Calculated properties

## NiCoB in Ima2, (100) facet
r2SCAN results
E_surf: 2.6 J/m^2

## ilmenite-type NbNaO3 in R-3
PBEsol results
V/N: 13 A^3/atom
measured: volume 12.83 Å³/atom (diffraction)

## NiBi6Ca5O12Cl6 in Pm
r²SCAN+rVV10 results
bulk elastic modulus: 48 GPa

## Hf3Te5 in C2/m
r²SCAN+rVV10 results
V/N: 29 A^3/atom

## KSr2RuNb2O9 in P2/m
PBEsol results
V/N: 13 A^3/atom

## LiNa2KGe2Si2 in Pnma
r2SCAN results
density: 2.45 g/cm3
energy above the lowest-energy combination of other phases: 10 meV per atom
cohesive energy: 2.91 eV atom⁻¹

## NiAgPS4 in P21/c
r²SCAN+rVV10 results
density: 3.97 g/cm3
energy above the lowest-energy combination of other phases: 65 meV per atom
cohesive energy: 3.72 eV atom⁻¹

## ε-Fe2N
r2SCAN results
remark: the magnetic order is undecided
total magnetic moment per atom: 0.6 μB per atom
measured: Fe2N (ζ, Pbcn): saturation moment per atom 0.033 μB (0 K)

## ZrFeSb in F-43m
r2SCAN results
V/N: 20 A^3/atom

## PtBaI6 in R-3, without spin polarization
r2SCAN results
computed direct band gap: 1.15 eV

## ScGa4N5 in R3m
r2SCAN results
V/N: 11 A^3/atom

## Co3Si5 in Cmcm
r2SCAN results
V/N: 12 A^3/atom

## Nb4Si in P21/m
r2SCAN results
V/N: 17 A^3/atom

## Mn3V2C3 in C2/m
r2SCAN results
total magnetic moment per atom: 0.0 μB per atom

## PdTe4 in P21/c
r²SCAN+rVV10 results
formation energy: -0.1 eV atom⁻¹

## W2TiO6 in P-421m
r²SCAN+U results
density: 8.37 g/cm3
energy above the lowest-energy combination of other phases: 6 meV per atom
DOS(E_F): 0.03 per eV per atom

## Sr5As2S2 in Cmcm
r2SCAN results
V/N: 29 A^3/atom

## In3Lu2P5 in Pm
r²SCAN+rVV10 results
V/N: 24 A^3/atom

## Co2CrVSi2 in P21/m, (112) facet
PBEsol results
E_surf: 2.6 J/m^2

## IrCo3Zn2S8 in R-3m
r2SCAN results
elastic shear modulus: 60 GPa
E: 154 GPa

## Mo3PN4 in P-31m
r²SCAN+rVV10 results
V/N: 11 A^3/atom

## Mo2BaO7 in Pbcm
r2SCAN results
total magnetic moment per atom: 0.0 μB per atom

## VAlO4 in Cmcm
DD-r²SCANH results
computed bandgap: 5.9 eV

## Sn7GaK in P-43m
r²SCAN+rVV10 results
bulk elastic modulus: 41 GPa